DFT results

Al2YGe2 (P-3m1); revPBE; atomic volume 21.5 Å³/atom; vs measured: volume = 20.52 Å³/atom (diffraction)